Computed values

[PBE0@PBE] MgCd2ZnTe4 (Amm2): theoretical bandgap = 2.3 eV
[PBEsol] PdP2 (C2/c): theoretical bandgap = 0.3 eV [experiment: band gap 0.65 eV]
[PBE0@PBE] InAlN2 (P3m1), (11-20) surface, 10.0 Å film: theoretical bandgap = 2.6 eV [experiment: Al0.5In0.5N (alloy, wurtzite, P63mc): optical gap 2.56 eV (film, sputtered on sapphire, degenerate n-type 10^20-10^21 cm-3, Burstein-Moss shifted)]
[HSE06@PBE] Lu2O3 (P-3m1), (0001) surface, 16.9 Å film: theoretical bandgap = 5.8 eV [experiment: bulk Lu2O3 (cubic, Ia-3): band gap 5.8 eV]
[r2SCANh] Si2SnGe (Cm): theoretical bandgap = 1.0 eV
[PBEsol] TiTaCo2Si2 (Pmn21), (100) surface, 5.5 Å film: theoretical bandgap = 0.0 eV
[HSE06] Sc3C2F (P-3m1), (11-20) surface, 9.9 Å film: theoretical bandgap = 1.3 eV
[HSE06@PBE] In2AlP3 (Imm2): theoretical bandgap = 2.1 eV
[HSE06@PBE] LuTlPI (R3m): theoretical bandgap = 2.1 eV
[PBE] Ga2Al3PAs4 (I-4m2): theoretical bandgap = 1.3 eV
[PBE+D3(BJ)] 2H-LaBr2, freestanding sheet, 1 layer: theoretical bandgap = 0.0 eV
[HSE06] InGaSSe (R3m): theoretical bandgap = 1.6 eV
[PBEsol] tetragonal MgF2(110) surface, 13.1 Å film: theoretical bandgap = 5.9 eV [experiment: bulk MgF2 (P42/mnm): band gap 12.2 eV]
[PBEsol] CoAl7(010) surface (C2/m), 7.1 Å film: theoretical bandgap = 0.0 eV
[HSE06@PBE] zinc-blende AlP (F-43m): theoretical bandgap = 2.3 eV [experiment: band gap 2.45 eV (300 K, indirect)]
[r²SCAN] AgAl(10-10) surface (P-3m1), 7.7 Å film: theoretical bandgap = 0.0 eV
[PBEsol] Zr2TiNbN4 (C2/m), (010) surface, 7.9 Å film: theoretical bandgap = 0.0 eV
[GLLB-SC] orthorhombic GeS (Pnma), freestanding sheet, 1 layer: theoretical bandgap = 2.8 eV [experiment: GeS (Pnma): band gap 1.6 eV (nanostructure, 60 layers, absorption edge)]
[HSE06@PBE] Zn2SeTe (P3m1): theoretical bandgap = 1.2 eV [experiment: ZnSe0.5Te0.5 (alloy, F-43m): band gap 2.12 eV]
[HSE06@PBE] YLuO3(11-20) surface (P3m1), 3.6 Å film: theoretical bandgap = 4.3 eV
[PBEsol] antifluorite Li2S (Fm-3m), (111) surface, 6.6 Å film: theoretical bandgap = 3.5 eV
[PBEsol] sphalerite-type CdTe: theoretical bandgap = 0.7 eV [experiment: band gap 1.44 eV (298 K)]
[HSE06] PbMgSeTe (R3m): theoretical bandgap = 1.0 eV
[HSE06@PBE] monoclinic NaOH(010) surface, 6.7 Å film: theoretical bandgap = 4.2 eV
[LDA (VWN)] Hg2In (I4/mmm), (100) surface, 3.7 Å film: theoretical bandgap = 0.0 eV
[HSE06] C (Fd-3m): theoretical bandgap = 5.5 eV [experiment: band gap 5.5 eV (diamond)]
[HSE06+D3(BJ)] Cs2LiGaH6 (P-3m1): theoretical bandgap = 2.7 eV
[r²SCAN] TiSi, (100)-oriented film, about 7 Å thick: theoretical bandgap = 0.0 eV
[r2SCAN+D3(BJ)-ATM] 3R-WS2 (R3m), freestanding sheet, 1 layer: theoretical bandgap = 2.0 eV [experiment: WS2 (R3m): optical gap 2.0 eV (nanostructure, 1 layer, 295 K, photoluminescence)]
[revPBE] c-Si(111) surface, 9.4 Å film, hydrogen-capped: theoretical bandgap = 1.2 eV [experiment: bulk Si (cubic, Fd-3m): band gap 1.11 eV]
[r²SCAN] InAgTe2(100) surface (P-421m), 11.0 Å film: theoretical bandgap = 0.6 eV [experiment: bulk InAgTe2 (I-42d): band gap 0.99 eV (300 K, indirect, absorption)]
[PBE0@PBE] MgTa2O6 (P42/mnm), (001) surface, 13.8 Å film: theoretical bandgap = 5.4 eV [experiment: bulk MgTa2O6 (P42/mnm): band gap 4.28 eV (absorption edge in optical transmission)]